Calculated properties

Ga1 In2 O6 Sc1 in R3, #146 by MACE-MPA-0 (machine-learned potential) => atomic volume 12.1 Å^3/atom
calcium hexaboride (CaB6) in Pm-3m, #221 by DFT (PBE) => atomic volume 10.2 Å^3/atom; vs experimental value: volume = 10.17 Å³/atom (diffraction)
tetragonal PbTiO3 in P4mm by DFT (PBEsol) => atomic volume 12.6 Å^3/atom; vs experimental value: volume = 12.63 Å³/atom (diffraction)
Al2 As3 Ga4 Sb3 in Cm, #8 by PET-OMAD-S+D3(BJ) (machine-learned potential) => atomic volume 24.9 Å^3/atom
magnesium metasilicate (MgSiO3) in C2/m, #12 by rigid-ion Morse (force field) => atomic volume 10.2 Å^3/atom; vs experimental value: MgSiO3 (Pbca): volume = 10.42 Å³/atom (diffraction)
CuZnO2 in Pmma by DFT (PBEsol) => atomic volume 13.6 Å^3/atom
Cu1 Zr1 in Pm-3m, #221 by EAM (force field) => atomic volume 16.2 Å^3/atom
C1 Ge1 Si2 in P-4m2, #115 by GFN1-xTB (tight binding) => atomic volume 16.3 Å^3/atom
C1 Si9 Sn2 in P3, #143 by GFN1-xTB (tight binding) => atomic volume 20.7 Å^3/atom
C2 Cs1 P2 Rb1 Ti4 in I4mm, #107 by DFT (PBEsol) => atomic volume 23.2 Å^3/atom
L12 FeNi3 by DFT (PBEsol) => atomic volume 10.6 Å^3/atom; vs experimental value: volume = 11.14 Å³/atom (diffraction)
Ge6 Nb2 Ta1 in C222, #21 by DFT (PBE) => atomic volume 16.4 Å^3/atom
Ga3 In2 N6 Sc1 in Cm, #8 by DFT (PBEsol) => atomic volume 13.1 Å^3/atom
In2AlGaN4 in P3m1 by PET-OMAD-S (machine-learned potential) => atomic volume 13.2 Å^3/atom
MnS2 in Pa-3 by DFT (PBEsol) => atomic volume 13.4 Å^3/atom
β-lithium aluminate by SevenNet-l3i5 (machine-learned potential) => atomic volume 10.5 Å^3/atom; vs experimental value: LiAlO2 (P41212): volume = 10.43 Å³/atom (345 K, diffraction)